At the r2SCAN+D3(BJ) level, Tl₂SrO₂ (R3̄m) (remark: without LO-TO splitting) shows a highest-frequency Γ mode without LO–TO splitting of 430 1/cm.
In experiments on BaS (Fm-3m), the highest zone-centre phonon is 150 cm⁻¹ (infrared reflection TO mode). At the DFT-PBEsol level, BaS (P6₃/mmc) (remark: without LO-TO splitting) shows a highest-frequency Γ mode without LO–TO splitting of 250 1/cm.
According to r2SCAN+D3(BJ), LuHTeSe (Pm) (remark: without LO-TO splitting) has a highest-frequency Γ mode without LO–TO splitting of 2373 1/cm.
According to DFT (r2SCAN), Al₂BiLaO₆ (R3) (remark: without LO-TO splitting) has a highest-frequency Γ mode without LO–TO splitting of 752 1/cm.
At the DFT-PBEsol level, Ga₂Te₅ (I4/m) (uniaxial ε_[001] = +2.4%, ε⊥ = 0) (remark: without LO-TO splitting) shows a highest-frequency Γ mode without LO–TO splitting of 222 1/cm.
At the DFT-PBEsol level, In₃AuAs₂Te₂ (P4̄m2) (at a pressure of 4 GPa) (remark: without LO-TO splitting) shows a highest-frequency Γ mode without LO–TO splitting of 229 1/cm.
At the hybrid DFT (HSE06) level, Ga₂Cu₂STe₃ (C2) (+5.4% [100]/[010] shear strain) (remark: without LO-TO splitting) shows a highest-frequency Γ mode without LO–TO splitting of 319 1/cm.
According to DFT-PBEsol, TiAu₂F₆ (P3̄1m) (same cell size and shape as Ag₂TiF₆) (remark: without LO-TO splitting) has a highest-frequency Γ mode without LO–TO splitting of 590 1/cm.
According to DFT (r2SCAN), CuPd₂Fe (P4/mmm) (uniaxial strain ε = -1.5% along [001]) (remark: without LO-TO splitting) has a highest-frequency Γ mode without LO–TO splitting of 256 1/cm.
In the lab, VSr2O4 (I4/mmm) shows a highest zone-centre phonon of 605 cm⁻¹ (polycrystal, 280 K, Lorentz fit to infrared reflectivity). At the DFT (r2SCAN) level, K2NiF4-type VSr₂O₄ (remark: without LO-TO splitting) shows a highest-frequency Γ mode without LO–TO splitting of 568 1/cm.
According to EAM (force field), PtNi2Co3 (P4/mmm) (remark: without LO-TO splitting) has a highest-frequency Γ mode without LO–TO splitting of 304 1/cm.
According to MACE-MPA-0 (machine-learned potential), CuSrSb (P6̄m2) (remark: without LO-TO splitting) has a highest-frequency Γ mode without LO–TO splitting of 165 1/cm.
At the HISS level, SrCuSeF (P4/nmm) (+2% uniaxial strain along [110]) (remark: without LO-TO splitting) shows a highest-frequency Γ mode without LO–TO splitting of 308 1/cm.
According to DFT-PBEsol, BeZnS2 (P-4m2) (remark: without LO-TO splitting) has a highest-frequency Γ mode without LO–TO splitting of 568 1/cm.
According to DFT (r2SCAN), MgLiCsS₂ (C2/m) (remark: without LO-TO splitting) has a highest-frequency Γ mode without LO–TO splitting of 419 1/cm.
At the SevenNet-0 (machine-learned potential) level, Ti3Zn2Al (P4/mmm) (remark: without LO-TO splitting) shows a highest-frequency Γ mode without LO–TO splitting of 310 1/cm.
According to DFT (r2SCAN), AgBa₂As (R3̄m) (remark: without LO-TO splitting) has a highest-frequency Γ mode without LO–TO splitting of 129 1/cm.
At the SevenNet-0 (machine-learned potential) level, SnCa₂F₈ (C2/m) (same cell size and shape as Sr₂SnF₈) (remark: without LO-TO splitting) shows a highest-frequency Γ mode without LO–TO splitting of 527 1/cm.
At the r2SCAN+D3(BJ) level, ZrTe₂S₆ (C2/m) (under biaxial strain of -2% in the (001) plane) (remark: without LO-TO splitting) shows a highest-frequency Γ mode without LO–TO splitting of 318 1/cm.
At the PET-MAD-S 1.6 (machine-learned potential) level, Cd3HgSTe3 (P3m1) (-1.5% uniaxial strain along [11-20], other dimensions held) (remark: without LO-TO splitting) shows a highest-frequency Γ mode without LO–TO splitting of 266 1/cm.
According to r2SCAN+D3(BJ), RbBrF₂ (R3̄m) (remark: without LO-TO splitting) has a highest-frequency Γ mode without LO–TO splitting of 460 1/cm.
At the PET-OMat-S (machine-learned potential) level, Cs2Mg2SbBi (P4mm) (remark: without LO-TO splitting) shows a highest-frequency Γ mode without LO–TO splitting of 234 1/cm.
According to hybrid DFT (HSE06), Cu₂Au₂Ba₃As₄ (P3̄m1) (remark: without LO-TO splitting) has a highest-frequency Γ mode without LO–TO splitting of 206 1/cm.
According to PET-MAD-S 1.6 (machine-learned potential), Ir₂La₂GeSi (P4mm) (remark: without LO-TO splitting) has a highest-frequency Γ mode without LO–TO splitting of 320 1/cm.
At the hybrid DFT (HSE06) level, Ca₂BaBr₆ (P3̄1m) (remark: without LO-TO splitting) shows a highest-frequency Γ mode without LO–TO splitting of 204 1/cm.
At the hybrid DFT (HSE06) level, Ga₃InPSb₂As (Pmm2) (remark: without LO-TO splitting) shows a highest-frequency Γ mode without LO–TO splitting of 318 1/cm.
At the DFT-PBEsol level, Ba2SeH2 (I4/mmm) (remark: without LO-TO splitting) shows a highest-frequency Γ mode without LO–TO splitting of 856 1/cm.
At the PET-OMat-S (machine-learned potential) level, Ir₂LaGeSi (I4mm) (remark: without LO-TO splitting) shows a highest-frequency Γ mode without LO–TO splitting of 362 1/cm.
At the DFT (r2SCAN) level, Ga₃InP₃Sb (P3m1) (at a pressure of 2 GPa) (remark: without LO-TO splitting) shows a highest-frequency Γ mode without LO–TO splitting of 378 1/cm.
According to DFT-PBEsol, SrRuSi3 (I4mm) (remark: without LO-TO splitting) has a highest-frequency Γ mode without LO–TO splitting of 368 1/cm.
At the PET-MAD-S 1.6 (machine-learned potential) level, PbSi₃Ge₄ (R3m) (under biaxial strain of -0.75% in the (0001) plane) (remark: without LO-TO splitting) shows a highest-frequency Γ mode without LO–TO splitting of 399 1/cm.
According to DFT (r2SCAN), Heusler Co₂MnGe (at a pressure of 2.5 GPa) (remark: without LO-TO splitting) has a highest-frequency Γ mode without LO–TO splitting of 288 1/cm.